r2SCAN predicts that Cu2ZnSiSeS3 (Cm) has a ∂E_g/∂p of 58.5 meV/GPa, a calculated hydrostatic deformation potential of the gap (dE_g/dlnV) of -4.90 eV, a calculated hydrostatic deformation potential of the lowest direct gap (dE/d ln V) of -4.90 eV and an inverse volume compressibility of 83.7 GPa. r2SCAN predicts that ZnO₂ (No. 205) has a ∂E_g/∂p of 11.6 meV/GPa, a calculated hydrostatic deformation potential of the gap (dE_g/dlnV) of -1.90 eV, a calculated hydrostatic deformation potential of the lowest direct gap (dE/d ln V) of -2.35 eV and an inverse volume compressibility of 164 GPa. As measured, ZnO2 (Pa-3) has a bulk modulus of 174 GPa (nanostructure, compression to 36 GPa at room temperature). r2SCAN gives NaSmGeO₄ (No. 62) (remark: 4f levels left out) a ∂E_g/∂p of 35.2 meV/GPa, a calculated hydrostatic deformation potential of the gap (dE_g/dlnV) of -3.16 eV, a calculated hydrostatic deformation potential of the lowest direct gap (dE/d ln V) of -3.62 eV and an inverse volume compressibility of 89.8 GPa. r2SCAN predicts that Sr(IO₃)₂·H₂O (No. 15) has a ∂E_g/∂p of -21.3 meV/GPa, a calculated hydrostatic deformation potential of the gap (dE_g/dlnV) of 0.68 eV, a calculated hydrostatic deformation potential of the lowest direct gap (dE/d ln V) of 1.39 eV and an inverse volume compressibility of 31.8 GPa. r2SCAN gives CaC₂-III (No. 12) a ∂E_g/∂p of -48.8 meV/GPa, a calculated hydrostatic deformation potential of the gap (dE_g/dlnV) of 2.88 eV, a calculated hydrostatic deformation potential of the lowest direct gap (dE/d ln V) of 2.09 eV and an inverse volume compressibility of 59.0 GPa. When CaC2 (CaC2-I, tetragonal, I4/mmm) is measured, the bulk modulus is 62 GPa (powder, in situ high-pressure XRD). r²SCAN+rVV10 predicts that K2MgGeSe4 (I-42m) has a ∂E_g/∂p of -44.8 meV/GPa, a calculated hydrostatic deformation potential of the gap (dE_g/dlnV) of 1.21 eV, a calculated hydrostatic deformation potential of the lowest direct gap (dE/d ln V) of 0.56 eV and an inverse volume compressibility of 26.9 GPa. r2SCAN gives BiCuSF₂ (No. 63) a ∂E_g/∂p of -20.3 meV/GPa, a calculated hydrostatic deformation potential of the gap (dE_g/dlnV) of 0.73 eV, a calculated hydrostatic deformation potential of the lowest direct gap (dE/d ln V) of 0.73 eV and an inverse volume compressibility of 36.3 GPa. r2SCAN gives Sr3Cu2O5 (Immm) a ∂E_g/∂p of 1.7 meV/GPa, a calculated hydrostatic deformation potential of the gap (dE_g/dlnV) of -0.19 eV, a calculated hydrostatic deformation potential of the lowest direct gap (dE/d ln V) of -0.31 eV, a slope of ln(magnetic moment) vs. ln(volume) of 0.17 and an inverse volume compressibility of 110 GPa. r²SCAN+rVV10 predicts that trigonal Cs₃Sb₂Cl₉ (No. 164) has a ∂E_g/∂p of -99.4 meV/GPa, a calculated hydrostatic deformation potential of the gap (dE_g/dlnV) of 1.55 eV, a calculated hydrostatic deformation potential of the lowest direct gap (dE/d ln V) of 2.07 eV and an inverse volume compressibility of 15.6 GPa. r2SCAN gives BaSO4 (I41/amd) a ∂E_g/∂p of 45.7 meV/GPa, a calculated hydrostatic deformation potential of the gap (dE_g/dlnV) of -3.23 eV and an inverse volume compressibility of 70.5 GPa. Experiment gives BaSO4 (barite, Pnma) a bulk modulus of 58.9 GPa (isotropic polycrystalline average). r²SCAN+rVV10 gives Tl₂AgNbS₄ (No. 70) a ∂E_g/∂p of -104 meV/GPa, a calculated hydrostatic deformation potential of the gap (dE_g/dlnV) of 2.61 eV, a calculated hydrostatic deformation potential of the lowest direct gap (dE/d ln V) of 2.59 eV and an inverse volume compressibility of 25.1 GPa. r²SCAN+rVV10 predicts that C₁₂H₁₂Br₂CdN₂ (No. 15) has a ∂E_g/∂p of -210 meV/GPa, a calculated hydrostatic deformation potential of the gap (dE_g/dlnV) of 2.82 eV, a calculated hydrostatic deformation potential of the lowest direct gap (dE/d ln V) of 2.82 eV and an inverse volume compressibility of 13.4 GPa. r²SCAN+rVV10 gives MgCd3Te4 (I-42m) a ∂E_g/∂p of 86.1 meV/GPa, a calculated hydrostatic deformation potential of the gap (dE_g/dlnV) of -3.58 eV, a calculated hydrostatic deformation potential of the lowest direct gap (dE/d ln V) of -3.58 eV and an inverse volume compressibility of 41.6 GPa. r2SCAN gives Lu₃AlO₆ (No. 36) a ∂E_g/∂p of 23.2 meV/GPa, a calculated hydrostatic deformation potential of the gap (dE_g/dlnV) of -3.83 eV and an inverse volume compressibility of 165 GPa. r²SCAN+rVV10 predicts that K₄Re₂OCl₁₀ (No. 139) has a ∂E_g/∂p of -34.1 meV/GPa, a calculated hydrostatic deformation potential of the gap (dE_g/dlnV) of 0.70 eV, a calculated hydrostatic deformation potential of the lowest direct gap (dE/d ln V) of 0.50 eV, a slope of ln(magnetic moment) vs. ln(volume) of 0.09 and an inverse volume compressibility of 20.6 GPa. r²SCAN+U gives BaNiCo2F8 (P-1) a ∂E_g/∂p of 11.0 meV/GPa, a calculated hydrostatic deformation potential of the gap (dE_g/dlnV) of -0.55 eV, a calculated hydrostatic deformation potential of the lowest direct gap (dE/d ln V) of -0.77 eV, a slope of ln(magnetic moment) vs. ln(volume) of 0.02 and an inverse volume compressibility of 49.7 GPa. r2SCAN gives CsAlMo₂O₈ (No. 164) a ∂E_g/∂p of 10.7 meV/GPa, a calculated hydrostatic deformation potential of the gap (dE_g/dlnV) of -0.26 eV, a calculated hydrostatic deformation potential of the lowest direct gap (dE/d ln V) of -0.26 eV and an inverse volume compressibility of 24.5 GPa. r²SCAN+rVV10 predicts that C₉H₂₄Cl₂N₂O (No. 2) has a ∂E_g/∂p of 233 meV/GPa, a calculated hydrostatic deformation potential of the gap (dE_g/dlnV) of -3.00 eV, a calculated hydrostatic deformation potential of the lowest direct gap (dE/d ln V) of -3.05 eV and an inverse volume compressibility of 12.8 GPa. r2SCAN predicts that ordered Ge₀.₅Si₀.₅O₂ (No. 152) has a ∂E_g/∂p of 53.5 meV/GPa, a calculated hydrostatic deformation potential of the gap (dE_g/dlnV) of -2.25 eV, a calculated hydrostatic deformation potential of the lowest direct gap (dE/d ln V) of -2.51 eV and an inverse volume compressibility of 42.1 GPa. r2SCAN predicts that AgAuV₂S₄ (No. 164) has a ∂E_g/∂p of -19.8 meV/GPa, a calculated hydrostatic deformation potential of the gap (dE_g/dlnV) of 1.30 eV, a calculated hydrostatic deformation potential of the lowest direct gap (dE/d ln V) of -4.26 eV, a slope of ln(magnetic moment) vs. ln(volume) of 7.13 and an inverse volume compressibility of 65.4 GPa. r²SCAN+rVV10 gives Ba7B4S13 (C2/c) a ∂E_g/∂p of -51.9 meV/GPa, a calculated hydrostatic deformation potential of the gap (dE_g/dlnV) of 1.97 eV, a calculated hydrostatic deformation potential of the lowest direct gap (dE/d ln V) of 1.76 eV and an inverse volume compressibility of 37.9 GPa. r2SCAN gives Y₃Mg₂VS₈ (No. 166) a ∂E_g/∂p of -20.1 meV/GPa, a calculated hydrostatic deformation potential of the gap (dE_g/dlnV) of 1.38 eV, a calculated hydrostatic deformation potential of the lowest direct gap (dE/d ln V) of 1.02 eV, a slope of ln(magnetic moment) vs. ln(volume) of 0.21 and an inverse volume compressibility of 68.6 GPa. r²SCAN+rVV10 predicts that C₈H₈HoNO₉ (No. 2) (remark: 4f levels left out) has a ∂E_g/∂p of -12.8 meV/GPa, a calculated hydrostatic deformation potential of the gap (dE_g/dlnV) of 0.32 eV, a calculated hydrostatic deformation potential of the lowest direct gap (dE/d ln V) of 0.70 eV and an inverse volume compressibility of 25.3 GPa. r2SCAN gives Zr₂Ni₂GaSb (No. 122) a ∂E_g/∂p of 7.2 meV/GPa, a calculated hydrostatic deformation potential of the gap (dE_g/dlnV) of -0.99 eV, a calculated hydrostatic deformation potential of the lowest direct gap (dE/d ln V) of -0.99 eV and an inverse volume compressibility of 136 GPa. r²SCAN+U gives CsNiF3 (R-3m) a ∂E_g/∂p of 29.3 meV/GPa, a calculated hydrostatic deformation potential of the gap (dE_g/dlnV) of -1.45 eV, a calculated hydrostatic deformation potential of the lowest direct gap (dE/d ln V) of -1.72 eV, a slope of ln(magnetic moment) vs. ln(volume) of 0.02 and an inverse volume compressibility of 49.5 GPa. r²SCAN+U predicts that FeTa2O6 (P42/mnm) has a ∂E_g/∂p of -16.2 meV/GPa, a calculated hydrostatic deformation potential of the gap (dE_g/dlnV) of 3.31 eV, a calculated hydrostatic deformation potential of the lowest direct gap (dE/d ln V) of 3.09 eV, a slope of ln(magnetic moment) vs. ln(volume) of 0.07 and an inverse volume compressibility of 205 GPa. r²SCAN+rVV10 predicts that ordered In₀.₂Ga₀.₈Sb (No. 160) has a ∂E_g/∂p of 110 meV/GPa, a calculated hydrostatic deformation potential of the gap (dE_g/dlnV) of -5.81 eV, a calculated hydrostatic deformation potential of the lowest direct gap (dE/d ln V) of -5.81 eV and an inverse volume compressibility of 52.6 GPa. r²SCAN+rVV10 gives TiP2Se6 (R3) a ∂E_g/∂p of -102 meV/GPa, a calculated hydrostatic deformation potential of the gap (dE_g/dlnV) of 1.77 eV, a calculated hydrostatic deformation potential of the lowest direct gap (dE/d ln V) of 1.58 eV and an inverse volume compressibility of 17.4 GPa. r²SCAN+rVV10 predicts that C₂H₄N₈O₆ (No. 2) has a ∂E_g/∂p of -57.0 meV/GPa, a calculated hydrostatic deformation potential of the gap (dE_g/dlnV) of 0.85 eV, a calculated hydrostatic deformation potential of the lowest direct gap (dE/d ln V) of 1.09 eV and an inverse volume compressibility of 14.9 GPa. r²SCAN+rVV10 predicts that C₁₀H₁₄Cl₂CoN₂O₂ (No. 2) has a ∂E_g/∂p of -12.7 meV/GPa, a calculated hydrostatic deformation potential of the gap (dE_g/dlnV) of 0.25 eV, a calculated hydrostatic deformation potential of the lowest direct gap (dE/d ln V) of 0.34 eV, a slope of ln(magnetic moment) vs. ln(volume) of -0.04 and an inverse volume compressibility of 20.0 GPa. r²SCAN+rVV10 gives K3ScSb2 (Ibam) a ∂E_g/∂p of -39.6 meV/GPa, a calculated hydrostatic deformation potential of the gap (dE_g/dlnV) of 0.61 eV, a calculated hydrostatic deformation potential of the lowest direct gap (dE/d ln V) of 0.61 eV and an inverse volume compressibility of 15.5 GPa. r²SCAN+U gives Co₈O₂(TeO₆)(AsO₄)₂ (No. 14) a ∂E_g/∂p of -7.4 meV/GPa, a calculated hydrostatic deformation potential of the gap (dE_g/dlnV) of 1.04 eV, a calculated hydrostatic deformation potential of the lowest direct gap (dE/d ln V) of 1.07 eV, a slope of ln(magnetic moment) vs. ln(volume) of 0.07 and an inverse volume compressibility of 140 GPa.